Simulation summary

When AlCGaLaMn2 (P4mm) is calculated with HSE06, the calculated band gap is 0.00 eV.

When PdRhTi4 (P4/mmm) ((001) in-plane biaxial strain of -2%) is calculated with r²SCAN, the lowest q = 0 optical phonon frequency ν_opt (minus sign if imaginary) is 99.99 cm⁻¹.

When Br6InRb2Sc (R-3) is calculated with LDA (remark: doubtful: it includes the strain energy of another functional's geometry), the formation energy per atom is -1.78 eV/atom.

We ran rev-vdW-DF2 on CdSSeTe4Zn5 (Cm) and found that its formation energy per atom is -0.57 eV/atom.

We ran SevenNet-0 (machine-learned potential) on LuFCl2 (C2/c) and found that its formation energy per atom is -2.87 eV/atom.

We ran PBEsol on ordered Sr2BO3Br0.5Cl0.5 (P3m1) and found that its formation energy per atom is -2.84 eV/atom.

When InLaO3 (P63/mmc) (uniaxial strain ∥ [11-20]: -3%) is calculated with DD-PBE0, the calculated band gap is 4.26 eV.

When Ag2PbSe2 (P-3m1) is calculated with LDA, the arithmetic mean of the Voigt and Reuss shear moduli is 19.05 GPa, the isotropic Young's modulus in the Voigt–Reuss–Hill (VRH) scheme is 52.45 GPa, the single-crystal elastic constant C11 is 94.42 GPa, the single-crystal elastic constant C12 is 59.37 GPa, the single-crystal elastic constant C13 is 58.02 GPa and the single-crystal elastic constant C33 is 96.91 GPa.

When Al2CaTe4 (P4/nbm) is calculated with PBEsol, the lowest q = 0 optical phonon frequency ν_opt (minus sign if imaginary) is 50.51 cm⁻¹.

When CaOSZn (P63mc) is calculated with r2SCAN+rVV10, the formation energy per atom is -2.15 eV/atom.

When AuCuLa10 (I4/mmm) is calculated with AM05, the density of states N(E) averaged over approximately EF ± 0.4 eV is 1.434 states/eV per atom.

We ran PBEsol on Co3Ni (Pm-3m) (P = 3 GPa) and found that its density of states N(E) averaged over approximately EF ± 0.2 eV is 1.076 states/eV per atom, its mean magnitude of the group velocity on the Fermi surface is 2.925 10⁵ m/s, its spin polarization ratio near the Fermi energy is -71.93 % and its highest spin moment of any atom is 1.640 Bohr magnetons.

When Al2InN3 (P3m1) (+3% [0001] uniaxial strain, lateral dimensions fixed) is calculated with HSE06, the calculated band gap is 2.01 eV.

When ordered Cd0.25Zn0.75S0.625Se0.375 (P3m1) is calculated with RS-DDH, the calculated band gap is 2.04 eV.

When KTlSeS (Ima2) (+1.5% uniaxial strain along [010]) is calculated with r²SCAN, the static k value is 11.5.

We ran PET-OMat-S (machine-learned potential) on Br2Cl4Cs2Te (I4/mmm) and found that its volume per atom is 37.2 Å³ per atom.

We ran HSE06 on BNi2 (I4/mcm) (uniaxial strain ∥ [001]: +2.4%) and found that its density of states N(E) averaged over approximately EF ± 0.2 eV is 0.360 states/eV per atom, its E_strain is 4.098 meV atom⁻¹ and its axial stress under uniaxial loading (tensile positive) is 6.657 GPa.

When BiPb2Sr (P4/mmm) ((110) in-plane biaxial strain of +1.6%) is calculated with vdW-DF-C09, the mean magnitude of the group velocity on the Fermi surface is 6.398 10⁵ m/s, the E_strain is 4.201 meV atom⁻¹ and the average in-plane stress (tensile positive) is 1.311 GPa.

We ran LDA on Ba2GaO6Ta (Fm-3m) (remark: doubtful) and found that its CBM effective mass is 1.17 m₀.

We ran r²SCAN on 9R-SZn (R3m) and found that its volume per atom is 19.6 Å³ per atom. In the lab, SZn (8-layer polytype, P63mc) shows a volume of 19.71 Å³/atom (diffraction).

When LiRuZn2 (P4/mmm) is calculated with HSE06, the density of states N(E) averaged over approximately EF ± 0.2 eV is 0.273 states/eV per atom, the arithmetic mean of the Voigt and Reuss shear moduli is 59.03 GPa, the isotropic Young's modulus in the Voigt–Reuss–Hill (VRH) scheme is 152.4 GPa, the single-crystal elastic constant C11 is 212.5 GPa, the single-crystal elastic constant C12 is 35.50 GPa and the single-crystal elastic constant C13 is 107.5 GPa.

When ordered Ta1.5Nb2.5Pt (Amm2) (shear strain of +1.2% between the [010] and [100] directions) is calculated with HSE06, the calculated band gap is 0.00 eV.

We ran r²SCAN on ZrTiSi (P-62m) and found that its calculated band gap is 0.00 eV.

We ran HSE06+D3(BJ) on Sn3SeS5 (P3m1) (+1.5% biaxial strain in the (0001) plane) and found that its calculated lowest direct bandgap is 2.177 eV, its E_strain is 4.983 meV atom⁻¹ and its average in-plane stress (tensile positive) is 2.340 GPa.